Calculated properties

| Formula | Space group | Case | Functional | Result | experimental value |
|---|---|---|---|---|---|
| bcc sodium | - | - | PBE | DOS within ~0.2 eV of E_F 0.459 states/eV per atom; average electron speed at the Fermi level 10.66 10⁵ m/s | - |
| A15 niobium-tin | Pm-3n, cubic | - | r2SCAN | DOS within ~0.2 eV of E_F 1.336 states/eV per atom | - |
| Sc2BC2 | I4/mmm | - | PBEsol | DOS within ~0.2 eV of E_F 0.364 states/eV per atom; polarization-averaged intraband plasma energy 3.997 eV; intraband plasma frequency ω_p (E ∥ ab) 3.127 eV; intraband plasma energy for polarisation parallel to the c axis 5.327 eV; directionally averaged resistivity–mean free path product 14.54 10⁻¹⁶ Ω m²; (ρλ)_ab 18.59 10⁻¹⁶ Ω m² | - |
| VNbCB | P3m1, trigonal | - | PBEsol | DOS within ~0.2 eV of E_F 0.455 states/eV per atom; average electron speed at the Fermi level 5.319 10⁵ m/s; G_H 158.8 GPa; Hill Young's modulus E_H 400.6 GPa; elastic constant C11 439.7 GPa; elastic constant C12 199.9 GPa | - |
| YZn | Pm-3m, cubic | on the lattice of YCd | BLYP | DOS within ~0.2 eV of E_F 1.236 states/eV per atom; average electron speed at the Fermi level 2.976 10⁵ m/s | - |
| hexagonal close-packed zirconium | - | - | r2SCAN | DOS within ~0.2 eV of E_F 0.839 states/eV per atom; average electron speed at the Fermi level 3.437 10⁵ m/s; polarization-averaged intraband plasma energy 4.040 eV; intraband plasma frequency ω_p (E ∥ ab) 3.923 eV; intraband plasma energy for polarisation parallel to the c axis 4.265 eV; directionally averaged resistivity–mean free path product 14.74 10⁻¹⁶ Ω m² | - |
| diamond-cubic Ge | Fd-3m | at 2 GPa | GFN1-xTB (tight binding) | DOS within ~0.2 eV of E_F 0.029 states/eV per atom | - |
| SbIn | Pm-3m, cubic | on the lattice of RhIn | PBE | DOS within ~0.2 eV of E_F 0.402 states/eV per atom; average electron speed at the Fermi level 16.25 10⁵ m/s; polarization-averaged intraband plasma energy 14.21 eV; directionally averaged resistivity–mean free path product 4.447 10⁻¹⁶ Ω m² | - |
| Ag₃In | P-3m1, trigonal | - | PBE | DOS within ~0.2 eV of E_F 0.298 states/eV per atom; average electron speed at the Fermi level 10.75 10⁵ m/s | - |
| TaNbMo | P3m1, trigonal | - | PBEsol | DOS within ~0.2 eV of E_F 0.903 states/eV per atom; G_H 64.74 GPa; Hill Young's modulus E_H 176.7 GPa; elastic constant C11 307.6 GPa; elastic constant C12 173.9 GPa; elastic constant C13 186.1 GPa | - |
| AlHfCN | R3m, rhombohedral | - | PBE | DOS within ~0.2 eV of E_F 0.035 states/eV per atom | - |
| AlB2-type titanium diboride | - | - | PBE | DOS within ~0.2 eV of E_F 0.130 states/eV per atom | - |
| rock-salt yttrium monosulfide | - | - | PBE | DOS within ~0.2 eV of E_F 0.465 states/eV per atom; average electron speed at the Fermi level 8.564 10⁵ m/s; G_H 43.61 GPa; Hill Young's modulus E_H 113.4 GPa; elastic constant C11 228.8 GPa; elastic constant C12 27.52 GPa | shear modulus 48.88 GPa (NaCl type, polycrystal), Young's modulus 125.5 GPa (single crystal, isotropic average of ultrasonic single-crystal elastic constants), C11 250 GPa, C12 20 GPa |
| beta1-Cu3Al | Fm-3m | +2.4% biaxial strain in the (001) plane | AM05 | DOS within ~0.2 eV of E_F 0.265 states/eV per atom; average electron speed at the Fermi level 11.79 10⁵ m/s; E(ε) − E(0) 1.199 meV/atom; average in-plane stress (tensile positive) 1.010 GPa | - |
| Pd₂GeSi | P4/mmm, tetragonal | - | PBEsol | DOS within ~0.2 eV of E_F 0.480 states/eV per atom; average electron speed at the Fermi level 6.626 10⁵ m/s; G_H 10.68 GPa; elastic constant C11 189.7 GPa; elastic constant C12 128.1 GPa; elastic constant C13 117.6 GPa | - |
| Ti (titanium) | Fm-3m, cubic | - | r2SCAN | DOS within ~0.2 eV of E_F 1.570 states/eV per atom; average electron speed at the Fermi level 3.472 10⁵ m/s; polarization-averaged intraband plasma energy 5.648 eV; directionally averaged resistivity–mean free path product 5.907 10⁻¹⁶ Ω m² | Ti (P63/mmc): plasma energy 2.52 eV (Drude fit by eye to infrared optical constants) |
| PtCu₃ | Pmmm, orthorhombic | - | PBEsol+SOC | DOS within ~0.2 eV of E_F 0.378 states/eV per atom; average electron speed at the Fermi level 5.985 10⁵ m/s | - |
| TaW₂CN₂ | P-6m2, hexagonal | on the lattice of TaNb2CN2 | rVV10 | DOS within ~0.2 eV of E_F 0.354 states/eV per atom | - |
| Pt₂Al₃ | P-3m1, trigonal | -0.5% uniaxial strain along [0001] | PBE | DOS within ~0.2 eV of E_F 0.177 states/eV per atom; E(ε) − E(0) 0.328 meV/atom; σ_uniaxial (tensile > 0) -1.208 GPa | - |
| LuCdGe | P6₃/mmc, hexagonal | on the lattice of LuAuGe | r2SCAN | DOS within ~0.2 eV of E_F 0.373 states/eV per atom | - |
| HfTiC | R3m, rhombohedral | - | PBEsol | DOS within ~0.2 eV of E_F 0.573 states/eV per atom; average electron speed at the Fermi level 3.268 10⁵ m/s; G_H 81.98 GPa; Hill Young's modulus E_H 206.4 GPa; elastic constant C11 311.9 GPa; elastic constant C12 75.82 GPa | - |
| WMoAgAl₅ | P4/mmm, tetragonal | on the lattice of WMoCuAl5 | PBE | DOS within ~0.2 eV of E_F 0.155 states/eV per atom | - |
| face-centered cubic iridium | - | +5.4% shear strain between [001] and [110] | RPBE | DOS within ~0.2 eV of E_F 1.002 states/eV per atom; average electron speed at the Fermi level 7.289 10⁵ m/s; polarization-averaged intraband plasma energy 10.30 eV; directionally averaged resistivity–mean free path product 3.751 10⁻¹⁶ Ω m²; E(ε) − E(0) 33.69 meV/atom; stress in shear 12.96 GPa | Ir (Fm-3m): product of resistivity and mean free path 3.8 10⁻¹⁶ Ω m² (film, 295 K, by Fuchs' model, Fuchs-Sondheimer fit of resistivity against thickness) |
| body-centered cubic potassium | - | +1% uniaxial strain along [110] | PBE+D4 | DOS within ~0.2 eV of E_F 0.729 states/eV per atom; average electron speed at the Fermi level 8.381 10⁵ m/s; E(ε) − E(0) -0.378 meV/atom; σ_uniaxial (tensile > 0) -0.047 GPa | - |